First-principles data

Within HSE12s, ZrTaZn4 in F-43m, cubic is found to have a volume of 16.0 Å³/atom.
Within rev-vdW-DF2, HfPt2Te6 in R-3, rhombohedral is found to have a volume of 29.3 Å³/atom.
Within HSE, Ba2Sr2P2O in I4/mmm, tetragonal (+2% isotropic strain within the (001) plane) is found to have a volume of 29.2 Å³/atom.
B2 IrAl in Pm-3m, cubic (+0.75% isotropic strain within the (110) plane) was studied in GGA-PBEsol, where its volume equals 13.5 Å³/atom.
Cd3ZnTe4 in Pmm2, orthorhombic was studied in Stillinger-Weber (force field), where its volume equals 32.5 Å³/atom.
Within MS0, K2ThCl4IBr in Cm, monoclinic is found to have a volume of 36.3 Å³/atom.
Within MACE-MPA-0 (machine-learned potential), K2Na2ZrS3Se in Cm, monoclinic (remark: doubtful: the cells may differ in a second way, such as a distortion that only some of them made, so their differences needn't come from the stated change) is found to have a volume of 34.8 Å³/atom.
CuPt-ordered GaAlAs2 was studied in GFN1-xTB (tight binding), where its volume equals 24.4 Å³/atom.
HfZr3Pd8 in Immm, orthorhombic was studied in PET-MAD-S 1.6 (machine-learned potential), where its volume equals 17.0 Å³/atom.
In2GaN3 in P3m1, trigonal was studied in r²SCAN, where its volume equals 14.2 Å³/atom.
Within MACE-MPA-0 (machine-learned potential), Ba2PdCu in Amm2, orthorhombic is found to have a volume of 32.7 Å³/atom.
Within GGA-PBEsol, Ti2VSi2 in P4/mbm, tetragonal (ε_[110] = +1%, uniaxial) is found to have a volume of 14.2 Å³/atom.
BaBi2S4 in Cmcm, orthorhombic was studied in GGA-PBEsol, where its volume equals 26.7 Å³/atom.
Within HSE, B2 PdCu (-0.5% isotropic strain within the (111) plane) is found to have a volume of 13.4 Å³/atom. When unstrained PdCu (Pm-3m) is measured, the volume is 13.34 Å³/atom (diffraction).
FeCo4Pd in P3m1, trigonal was studied in SevenNet-l3i5 (machine-learned potential), where its volume equals 12.1 Å³/atom.
Within OFR2, orthorhombic perovskite potassium niobate is found to have a volume of 12.9 Å³/atom. When it is measured, the volume is 12.94 Å³/atom (diffraction).